Calculated properties

Task: estimate the rVV10 result for a Zr substitutional on Zn in spinel ZnGa2O4 in Fd-3m, No. 227 (1 of 8 replaced).
Answer: calculated largest spacing between adjacent energy levels near the Fermi level 2.279 eV and calculated E_LUMO − E_HOMO 0.000 eV

Q: What does r²SCAN give for the Ni7Zn3(010) surface in C2/m, No. 12 (slab thickness = 5.4 Å)?
A: The magnetization M is 0.32 μ_B/atom.

Q: What does r²SCAN give for the In3Sn(111) surface in Pm-3m, No. 221 (slab thickness = 10.8 Å)?
A: The work function is 3.79 eV.

Q: What does PBEsol give for Mn3Cr2Fe3Co3Si5 in R3m, No. 160 (remark: doubtful)?
A: The average volume per atom is 10.7 A^3/atom.

Q: What does HSE06+D3(BJ) give for Ga2TeSe4 in C2/m, No. 12 (remark: doubtful)?
A: The electron effective mass m* is 0.39 m_0.

Task: estimate the PBEsol result for a slab model of the (10-10) surface of Hf2AlB6 (t_film ≈ 9 Å, surface ∥ parent {11-20}_hex, Zr replacing the outermost Hf).
Answer: work function 4.03 eV

Task: estimate the PBEsol result for Sc4AsS3 in Cmmm, No. 65.
Answer: average volume per atom 17.8 A^3/atom

Q: What does PET-OMat-S (machine-learned potential) give for Y substituting for Sc in LaLuSc2O6 in Imm2 (1 in 6)?
A: The ΔE_sub is 0.47 eV.

Task: estimate the HSE03 result for the LaAuGaAl2(100) surface in Imm2, No. 44 (slab thickness = 8.6 Å) (remark: doubtful: it includes the strain energy of another functional's geometry).
Answer: E_surf 1.21 J m-2

Q: What does r²SCAN give for ordered In0.625Al0.375P0.125Sb0.875 in Pm, No. 6?
A: The a is 7.756 Å, the unit-cell edge length b is 4.461 Å and the lattice constant c is 14.85 Å.

Q: What does PBEsol+DMFT give for the (110) surface of TiCoNiCu in P4mm (4.2 Å film)?
A: The largest persistent d-electron local moment in the paramagnet is 0.327 μ_B, the largest unscreened (instantaneous) d-shell local moment is 1.624 μ_B and the effective mass enhancement is 1.387.

Task: estimate the r²SCAN result for the Rh5AgIn4(110) surface in P4/mmm, No. 123 (slab thickness = 9.0 Å).
Answer: E_surf 1.40 J m-2

Task: estimate the HSE06 result for the Pt2Te(0001) surface in P63/mmc, No. 194 (slab thickness = 13.0 Å) (remark: doubtful: it includes the strain energy of another functional's geometry).
Answer: E_surf 1.83 J m-2

Task: estimate the LDA result for a neutral Nb-on-Al antisite in Nb2V3Al in R-3m, No. 166 (24-atom supercell).
Answer: average DOS within approximately ±0.4 eV of the Fermi level 1.058 states/eV per atom

Q: What does LDA give for the Y3NiGa3Si2(10-10) surface in P-62m, No. 189 (slab thickness = 11.8 Å)?
A: The work function is 3.31 eV.

Task: estimate the HSE06 result for the CoCu5Al4(010) surface in C2/m, No. 12 (slab thickness = 5.9 Å).
Answer: calculated bandgap energy 0.00 eV

Task: estimate the rMS-RPBEl result for the BaMgAu(10-10) surface in P-62m, No. 189 (slab thickness = 14.0 Å).
Answer: work function 1.99 eV

Q: What does r2SCAN+D4 give for Bi2Si3O9 in P63/m, No. 176?
A: The ΔE_f is -2.49 eV/atom.

Q: What does r²SCAN give for a Cd substitutional on Au in PdAuSn in I4mm, No. 107 (1 of 9 replaced)?
A: The a is 3.586 Å, the lattice constant c is 8.575 Å, the average distance from the dopant site to its 10 nearest neighbors is 2.919 Å and the change in cell volume per atom is 0.426 %.

Q: What does optB88-vdW give for a neutral Sb vacancy (9-fold site) in Zr2GaSb3 in P-4m2, No. 115 (24-atom supercell, referenced to the pure elements) (remark: doubtful: it includes the strain energy of another functional's geometry)?
A: The E_form is 2.83 eV.

Task: estimate the mTASK result for the ScAuAg(100) surface in P4/nmm, No. 129 (slab thickness = 8.8 Å).
Answer: calculated bandgap energy 0.00 eV

Task: estimate the SCAN+rVV10 result for the (110) surface of KNa2P in Fm-3m (5.1 Å film) (remark: doubtful: it includes the strain energy of another functional's geometry).
Answer: E_surf 0.38 J m-2

Q: What does PBEsol give for the Heusler GdCu2In(110) surface (slab thickness = 7.0 Å)?
A: The E_surf is 1.31 J m-2.

Task: estimate the PBEsol result for Fe substituting for Pt in orthorhombic PtSi in Pnma (1 in 16).
Answer: ΔE_sub 0.08 eV

Task: estimate the mBJ result for ordered PbSe0.25Te0.75 in P-1, No. 2 (remark: doubtful).
Answer: electron effective mass m* 0.17 m_0

Experimentally, La2Cu2O5 (Pbam) has a volume of 12.53 Å³/atom (diffraction).
Task: estimate the r²SCAN result for La2Cu2O5 in C2/m, No. 12.
Answer: average volume per atom 14.0 A^3/atom

Task: estimate the HISS result for the LiCl2(100) surface in P-1, No. 2 (slab thickness = 7.0 Å) (remark: doubtful: it includes the strain energy of another functional's geometry).
Answer: E_surf 0.09 J m-2

In the lab, undoped SrTa2O6 (Pnma) shows a band gap of 4.4 eV (powder, diffuse-reflection absorption spectroscopy).
Task: estimate the r²SCAN result for a Nb substitutional on Ta in SrTa2O6 in P4/mmm, No. 123 (1 of 8 replaced).
Answer: calculated largest spacing between adjacent energy levels near the Fermi level 2.491 eV and calculated E_LUMO − E_HOMO 2.491 eV

Q: What does HSE06 give for a neutral Sc vacancy in Sc2Co2Si in C2/m, No. 12 (35-atom supercell)?
A: The average DOS within approximately ±0.4 eV of the Fermi level is 0.531 states/eV per atom.

Q: What does HSE06 give for the (100) surface of Ag2CdGeS4 in I-42m (11.2 Å film)?
A: The conduction band minimum below the vacuum level is 4.88 eV.

Q: What does PBEsol give for the SrCuGa2Al(100) surface in I-4m2, No. 119 (slab thickness = 10.5 Å)?
A: The average DOS within approximately ±0.2 eV of the Fermi level is 0.496 states/eV per atom.

Task: estimate the r2SCAN+rVV10 result for the TaWCr2(110) surface in Fm-3m, No. 225 (slab thickness = 8.6 Å).
Answer: calculated bandgap energy 0.00 eV